Formula & Symmetry & Case & Theory & Volume per atom [Å^3/atom] & lab value \\
\hline
tetragonal AgZn$_{2}$InO$_{4}$ & #121 & [110] axis strained uniaxially by -3% & DFT-PBEsol & 13.5 & - \\
monoclinic PdSe$_{2}$ & #14 & at 3 GPa & WC & 19.6 & PdSe2 (Pbca) at ambient pressure: volume 21.20 Å³/atom (diffraction) \\